| compound | symmetry | method | remark | result | experiment |
|---|---|---|---|---|---|
| Ra2PbTiO6 | P4mm | HSE | - | theoretical lowest direct bandgap 2.51 eV | - |
| SeO<sub>2</sub> | Pna2<sub>1</sub> | HSE | - | theoretical lowest direct bandgap 4.43 eV; bandgap calculated with spin–orbit coupling (SOC) 4.22 eV | - |
| LiMg2InSb4 | Pc | r2SCANh | - | theoretical lowest direct bandgap 1.06 eV; mass density 4.78 g/cm^3; formation energy with respect to competing phases 105 meV per atom | - |
| PbCu<sub>2</sub>MoO<sub>6</sub> | Pbca | r2SCAN+U | - | theoretical lowest direct bandgap 1.75 eV | - |
| AlGe2Si2As | Pmn21 | HSE | - | theoretical lowest direct bandgap 1.18 eV | - |
| LiLuTi<sub>2</sub>O<sub>6</sub> | Pnma | HSE | - | theoretical lowest direct bandgap 4.64 eV | - |
| V<sub>2</sub>CrMnSi | R3m | HSE | - | theoretical lowest direct bandgap 0.63 eV | - |
| orthorhombic ZnGeN<sub>2</sub> | Pna2<sub>1</sub> | HSE | - | theoretical lowest direct bandgap 3.28 eV; mass density 6.06 g/cm^3; formation energy with respect to competing phases -201 meV per atom | band gap 3.4 eV (vapor-liquid-solid grown, photoluminescence) |
| MgCN2 | R-3m | r2SCANh | - | theoretical lowest direct bandgap 5.88 eV; mass density 2.47 g/cm^3; formation energy with respect to competing phases -316 meV per atom | - |
| Li3MnAl3O8 | R-3m | r2SCANh | - | theoretical lowest direct bandgap 4.66 eV; mass density 3.67 g/cm^3; formation energy with respect to competing phases 28 meV per atom | - |
| BaPb<sub>4</sub>O<sub>5</sub> | P4/n | HSE | - | theoretical lowest direct bandgap 2.85 eV; bandgap calculated with spin–orbit coupling (SOC) 2.81 eV; mass density 7.44 g/cm^3; formation energy with respect to competing phases 50 meV per atom | - |
| Zn<sub>3</sub>GeAs<sub>2</sub>Se<sub>2</sub> | P-4m2 | HSE | - | theoretical lowest direct bandgap 0.99 eV; bandgap calculated with spin–orbit coupling (SOC) 0.88 eV | - |
| NaScTi2O6 | R-3 | PBE0 | - | theoretical lowest direct bandgap 6.16 eV; mass density 3.24 g/cm^3; formation energy with respect to competing phases 44 meV per atom | - |
| CsGa<sub>3</sub>Sb<sub>4</sub> | C222 | HSE | - | theoretical lowest direct bandgap 1.23 eV | - |
| MgGa(CN<sub>2</sub>)<sub>2</sub>(OH) | Cc | r2SCANh | - | theoretical lowest direct bandgap 3.73 eV; bandgap calculated with spin–orbit coupling (SOC) 3.67 eV; formation energy with respect to competing phases 147 meV per atom | - |
| TiAuTl | F-43m | HSE | - | theoretical lowest direct bandgap 1.13 eV | - |
| Tl<sub>3</sub>In<sub>3</sub>Se<sub>2</sub>S<sub>4</sub> | C2/m | HSE | - | theoretical lowest direct bandgap 1.52 eV | - |
| Tl<sub>4</sub>CdZn<sub>5</sub>Te<sub>8</sub> | C2 | HSE | - | theoretical lowest direct bandgap 1.93 eV | - |
| Er<sub>2</sub>HfS<sub>5</sub> | Pbam | HSE | 4f levels left out | theoretical lowest direct bandgap 1.10 eV | - |
| Rb2WO2F4 | P21/m | HSE | - | theoretical lowest direct bandgap 5.86 eV; bandgap calculated with spin–orbit coupling (SOC) 5.73 eV | - |
| La<sub>4</sub>Ni<sub>3</sub>O<sub>8</sub> | I4/mmm | r2SCAN+U | - | theoretical lowest direct bandgap 1.20 eV | - |
| HfZrO<sub>3</sub>S | P2<sub>1</sub>/c | HSE | - | theoretical lowest direct bandgap 2.86 eV | - |
| Co<sub>2</sub>VO<sub>4</sub> | P4<sub>1</sub> | r2SCAN+U | - | theoretical lowest direct bandgap 1.23 eV | - |
| MoB<sub>2</sub>O<sub>6</sub> | C2 | HSE | - | theoretical lowest direct bandgap 5.82 eV; bandgap calculated with spin–orbit coupling (SOC) 5.81 eV; mass density 2.14 g/cm^3; formation energy with respect to competing phases 51 meV per atom | - |
| TiSn<sub>3</sub>O<sub>8</sub> | Immm | HSE | - | theoretical lowest direct bandgap 3.83 eV; bandgap calculated with spin–orbit coupling (SOC) 3.83 eV; mass density 6.35 g/cm^3; formation energy with respect to competing phases 32 meV per atom | - |
| N2O3 | P212121 | HSE06+D3 | - | theoretical lowest direct bandgap 2.93 eV; mass density 1.67 g/cm^3; formation energy with respect to competing phases 169 meV per atom | N2O3 (solid): density 1.694 g/cm³ (158 K) |
| Y<sub>2</sub>AlTeSeBr<sub>3</sub>Cl<sub>2</sub> | Pcc2 | HSE | - | theoretical lowest direct bandgap 3.29 eV | - |
| Ba2WO5 | P4mm | r²SCAN | - | theoretical lowest direct bandgap 3.68 eV | Ba2WO5 (Pnma): band gap 3.9 eV (powder, UV-vis diffuse reflectance) |
| GaVO<sub>4</sub> | P2/c | HSEsol | - | theoretical lowest direct bandgap 5.34 eV; mass density 3.27 g/cm^3; formation energy with respect to competing phases 9 meV per atom | - |
| CHOF₃ | #36 | HSE | - | theoretical lowest direct bandgap 10.10 eV | - |
| Rb<sub>3</sub>Ba<sub>2</sub>W<sub>2</sub>O<sub>8</sub>(AsO<sub>4</sub>) | P2<sub>1</sub>/m | r2SCAN0 | - | theoretical lowest direct bandgap 6.18 eV; mass density 4.72 g/cm^3; formation energy with respect to competing phases 42 meV per atom | - |
| TlCuCdSiS<sub>4</sub> | P3<sub>1</sub> | HSE | - | theoretical lowest direct bandgap 3.00 eV | - |